DFT results

C6H2B2Cl2Se4 (P-1) (-2% biaxial strain in the (001) plane) was studied in HSE06+D3(BJ), where its computed smallest direct gap equals 3.860 eV. Within MS2, antifluorite K2ReCl6 (Fm-3m) (remark: not the ground state) is found to have a highest spin moment of any atom of 2.243 μ_B. When it is measured, the ordered moment is 2.6 μB (for Re, 4.2 K). Within PET-MAD-S 1.6 (machine-learned potential), Al2CuInO4 (P-6m2) (uniaxially strained by -1.5% along [11-20]) is found to have an E_strain of 2.197 meV atom⁻¹ and a longitudinal stress in uniaxial tension (+) or compression (−) of -4.436 GPa. InB3AsSb3 (Pmm2) was studied in PET-MAD-S 1.6 (machine-learned potential) (remark: without LO-TO splitting), where its highest-frequency Γ mode without LO–TO splitting equals 667 cm-1. Within DFT (LDA), NaCl-type SY is found to have a volume per atom of 19.9 Å³ per atom. As measured, it has a volume of 20.65 Å³/atom (diffraction). Within BLYP, Co2Ni2Pt3 (I4mm) is found to have a magnetic moment of 0.81 μB per atom. CoFe3Mn2 (C2/m) ((001) in-plane biaxial strain of -0.8%) was studied in DFT-HSE06 (remark: doubtful: the run may have ended in a false, metastable or unconverged electronic or spin state), where its density of states within about 0.2 eV of the Fermi energy equals 0.435 states/eV per atom, its spin polarization near the Fermi level equals -23.23 % and its highest spin moment of any atom equals 2.850 μ_B. ordered Sn0.5Ge0.5Se (Pmn21) was studied in r²SCAN+rVV10, where its lattice parameter a equals 3.964 angstrom, its cell length b equals 11.23 angstrom, its c-axis lattice parameter equals 4.574 angstrom, its density ρ equals 5.698 g cm⁻³, its mean NN distance equals 2.652 angstrom and its d_min(Sn–first shell) equals 2.750 angstrom. Within DFT-PBEsol, C2N3Si2V3 (R3m) is found to have a computed bandgap of 0.00 eV. TaNbWMo (F-43m) was studied in DFT-r2SCAN, where its lattice parameter a equals 6.446 angstrom, its density ρ equals 13.73 g cm⁻³, its mean NN distance equals 2.791 angstrom, its d_min(Ta–first shell) equals 2.791 angstrom and its d_max from Ta to its first coordination shell equals 2.791 angstrom. As measured, TaNbWMo (bcc, Im-3m) has a density of 13.7 g/cm³. In3Te2 (R-3m) was studied in DFT-HSE06 (remark: doubtful: it includes the strain energy of another functional's geometry), where its heat of formation equals -0.30 eV/atom. Within DFT-r2SCAN, Al6NiPtTi4 (Imm2) ((001) in-plane biaxial strain of -0.5%) is found to have a volume per atom of 15.0 Å³ per atom.